{"compound": "Ga3As2Sb", "space_group": "Imm2", "system": "(010) slab, film thickness 18.5 Å", "method": "revTPSS", "ionization potential (IP) [eV]": 4.5}
{"compound": "boron nitride", "space_group": "P-6m2", "system": "2D sheet, 2L", "method": "SCAN", "remark": "doubtful", "ionization potential (IP) [eV]": 6.1}
{"compound": "Pt2SSe3", "space_group": "Pm", "system": "sheet, 1 layer", "method": "optB88-vdW", "remark": "doubtful", "ionization potential (IP) [eV]": 6.2}
{"compound": "In2AsSb", "space_group": "P3m1", "system": "(11-20) surface, 8.9 Å film", "method": "RPBE", "ionization potential (IP) [eV]": 4.8}
{"compound": "In6Te3SeS2", "system": "sheet", "method": "DFT (PBEsol)", "remark": "doubtful", "ionization potential (IP) [eV]": 5.6}
{"compound": "wurtzite Si0.5Ge0.5", "system": "(10-10) slab, hydrogen-terminated film, 10.2 Å thick", "method": "DFT (PBE)", "ionization potential (IP) [eV]": 4.4}
{"compound": "ordered In0.6Al0.4As0.4Sb0.6", "space_group": "Imm2", "system": "(100) slab, film thickness 6.7 Å", "method": "PBE+D3(BJ)", "ionization potential (IP) [eV]": 4.7}
{"compound": "3R-tungsten(IV) sulfide", "system": "2D sheet, 5L", "observed": "WS2 (R3m): ionisation energy = 5.74 eV (film, 1 layer)", "method": "PBE0@PBE", "remark": "doubtful", "ionization potential (IP) [eV]": 5.7}
{"compound": "NaHS", "space_group": "P21/m", "system": "(001) surface, 11.6 Å film", "method": "DFT (LDA)", "ionization potential (IP) [eV]": 5.4}
{"compound": "rhombohedral chromic chloride", "space_group": "R-3", "system": "2D sheet, thickness 1 layer", "method": "r²SCAN+rVV10", "ionization potential (IP) [eV]": 7.4}
{"compound": "Ga2TeS", "system": "sheet", "method": "DFT (LDA)", "remark": "doubtful", "ionization potential (IP) [eV]": 5.5}
{"compound": "zinc-blende GaSb", "space_group": "F-43m", "system": "(110) surface, 17.6 Å film", "observed": "ionisation energy = 4.76 eV (single crystal, (110) face, photoelectric threshold)", "method": "DFT (PBEsol)", "ionization potential (IP) [eV]": 4.5}
{"compound": "indium(II) telluride", "space_group": "P63/mmc", "system": "2D sheet, thickness 1 layer", "method": "HSE06@PBE", "ionization potential (IP) [eV]": 5.8}
{"compound": "BC8 germanium", "system": "(110) slab, hydrogen-terminated film, 4.9 Å thick", "method": "DFT (LDA)", "ionization potential (IP) [eV]": 4.6}
{"compound": "TiO2(B)", "space_group": "C2/m", "system": "(001) surface, 12.7 Å film", "observed": "TiO2 (P42/mnm): ionisation energy = 7.57 eV (single crystal, (001) face, UPS work function plus XPS valence-band edge)", "method": "DFT (LDA)", "ionization potential (IP) [eV]": 7.2}
{"compound": "SnPb2S2Se", "space_group": "P3m1", "system": "(11-20) slab, film thickness 6.4 Å", "method": "WC", "ionization potential (IP) [eV]": 4.3}
{"compound": "MgZnPI", "space_group": "P3m1", "system": "(11-20) surface, 6.4 Å film", "method": "DFT (PBE)", "ionization potential (IP) [eV]": 5.2}
{"compound": "SnGeBi4Te8", "space_group": "C2/m", "system": "sheet, 2 layers", "method": "vdW-DF-cx", "ionization potential (IP) [eV]": 5.0}
{"compound": "aurous bromide", "space_group": "P42/ncm", "system": "2D sheet, thickness 1 layer", "method": "vdW-DF-cx", "ionization potential (IP) [eV]": 5.4}
{"compound": "BAlAsBi", "space_group": "R3m", "system": "(11-20) surface, 3.9 Å film", "method": "DFT (PBEsol)", "ionization potential (IP) [eV]": 5.0}
{"compound": "B3P2N", "system": "2D sheet", "method": "DFT (PBE)", "ionization potential (IP) [eV]": 4.5}
{"compound": "Ga5N2P2As", "space_group": "R3m", "system": "(11-20) slab, film thickness 5.4 Å", "method": "DFT (r2SCAN)", "ionization potential (IP) [eV]": 5.4}
{"compound": "ordered In0.4Ga0.6P", "space_group": "R3m", "system": "(11-20) slab, film thickness 7.9 Å", "method": "DFT (PBEsol)", "ionization potential (IP) [eV]": 5.3}
{"compound": "3C-carborundum", "system": "(110) slab, hydrogen-terminated film, 9.2 Å thick", "method": "DFT (PBEsol)", "ionization potential (IP) [eV]": 5.1}
{"compound": "rutile ZnF2", "space_group": "P42/mnm", "system": "(110) surface, 10.2 Å film", "method": "TPSS", "ionization potential (IP) [eV]": 8.0}
{"compound": "4H-plumbous iodide", "space_group": "P63mc", "system": "2D sheet, 3L", "method": "PBE+D3(BJ)", "ionization potential (IP) [eV]": 6.2}
{"compound": "ordered Sn0.5Ge0.5S0.5Se1.5", "space_group": "Pm", "system": "2D sheet, thickness 1 layer", "method": "r²SCAN+D3(BJ)", "remark": "doubtful", "ionization potential (IP) [eV]": 6.0}
{"compound": "chromium(III) oxide chloride", "space_group": "Pmmn", "system": "2D sheet, thickness 1 layer", "method": "LDA+U", "ionization potential (IP) [eV]": 6.9}
{"compound": "In5N4As", "space_group": "Imm2", "system": "(100) slab, film thickness 5.5 Å", "method": "AM05", "ionization potential (IP) [eV]": 4.7}
{"compound": "GeSiO4", "space_group": "P21/c", "system": "(001) surface, 9.3 Å film", "method": "PBEsol+D3(BJ)", "ionization potential (IP) [eV]": 7.2}
{"compound": "TiLa2MgO6", "space_group": "P21/c", "system": "(010) slab, film thickness 11.3 Å", "method": "DFT (LDA)", "ionization potential (IP) [eV]": 6.0}
{"compound": "WMoS3Se", "space_group": "Cm", "system": "sheet, 3 layers", "method": "PBE+D3(BJ)", "remark": "doubtful", "ionization potential (IP) [eV]": 5.6}